According to HSE06 hybrid DFT, As4 Ca11 Se5 (P-1) has a computed E_g of 0.99 eV.
At the HSE06 hybrid DFT level, Cr1 Cu3 S4 (P-43m) shows a computed E_g of 0.00 eV.
At the DFT (PBEsol) level, Al3 Ta5 Ti4 W4 (Fm-3m) shows a computed E_g of 0.00 eV.
According to HSE06 hybrid DFT, Ca1 Fe1 O5 Si1 (C2/c) has a computed E_g of 1.44 eV.
At the r2SCAN meta-GGA level, Mg1 Nb2 O6 (P3) shows a computed E_g of 3.81 eV. In experiments on Mg1 Nb2 O6 (Pbcn), the optical gap is 4.2 eV (single crystal, 15 K, optical absorption edge).
At the r2SCAN meta-GGA level, orthorhombic CaHfO₃ (Pnma) shows a computed E_g of 5.05 eV.
At the r2SCAN meta-GGA level, pyrite-type NiSe2 (Pa-3) shows a computed E_g of 0.40 eV.
At the r2SCAN meta-GGA level, Cd1 Ge6 Hg1 In6 O28 Sb2 (P1) shows a computed E_g of 1.80 eV.
According to HSE06 with spin-orbit coupling, Cu1 Rb1 Te1 (P6₃/mmc) has a computed E_g of 1.33 eV.
According to HSEsol, As4 Ba3 Ge1 Mg1 (C2) has a computed E_g of 1.16 eV.
At the HSE06+D3 level, SrAg2GeS4 (I222) shows a computed E_g of 1.38 eV. Experimentally, SrAg2GeS4 (tetragonal) has a band gap of 1.73 eV.
At the r2SCAN+rVV10 level, Ga1 Li4 S8 Sb1 Zn2 (C2) shows a computed E_g of 1.71 eV.
At the HSE06 hybrid DFT level, Lu2Hf3S9 (C2/m) shows a computed E_g of 2.31 eV.
According to HSE06 hybrid DFT, CuBTe2 (I-42d) has a computed E_g of 1.79 eV.
According to HSE06 hybrid DFT, Cd3 Cl1 H1 S3 (P2₁/m) has a computed E_g of 2.77 eV.
According to r2SCAN meta-GGA, Ba4 Cu5 O14 Sm2 Ta1 (P4/mbm) (remark: 4f levels left out) has a computed E_g of 0.00 eV.
At the r2SCAN meta-GGA level, C1 Ge1 Mo2 (R-3m) shows a computed E_g of 0.00 eV.
At the r2SCAN meta-GGA level, Mg5Pd6Si (Cmmm) shows a computed E_g of 0.00 eV.
At the r2SCAN meta-GGA level, BaSrCaH2S2 (I4mm) shows a computed E_g of 3.00 eV.
At the r2SCAN+rVV10 level, As2 Se2 W1 (P3m1) shows a computed E_g of 0.72 eV.
At the r2SCAN meta-GGA level, F24 In3 Li2 Na1 Rh4 (R-3) shows a computed E_g of 1.84 eV.
According to HSE06+D3, W4Sb(N2)(N3)23 (P1) (no spin) has a computed E_g of 1.20 eV.
According to HSE06 hybrid DFT, Ru1 Sn1 Te1 (P2₁/c) has a computed E_g of 0.63 eV.
According to HSE06 hybrid DFT, Cd1 F7 Pm1 Sr1 (P-1) (remark: 4f levels left out) has a computed E_g of 6.00 eV.
At the HSE06 hybrid DFT level, F1 Si1 Sr1 (R-3m) shows a computed E_g of 0.82 eV.
At the DD-r2SCANH with spin-orbit coupling level, UO3 (Pm-3m) shows a computed E_g of 2.58 eV. As measured, it has a band gap of 2.17 eV (experimental value quoted from Idriss).
At the r2SCAN meta-GGA level, Be1 In2 O6 Si1 (P2₁/c) shows a computed E_g of 3.01 eV.
According to HSE06 hybrid DFT, Ga1 O1 Sb1 Sr1 (R3m) has a computed E_g of 1.69 eV.
At the HSE06 hybrid DFT level, I1 P2 Zn1 (P2₁/c) shows a computed E_g of 2.16 eV.
According to r2SCAN meta-GGA, O7 Se1 V2 (P2₁2₁2₁) has a computed E_g of 3.09 eV.
According to PBE0, Ca3 Mg1 O4 (Cmmm) has a computed E_g of 6.36 eV.
According to HSE06 hybrid DFT, Ba4 Bi4 Hf1 K4 O24 Sn3 (I-42m) has a computed E_g of 0.74 eV.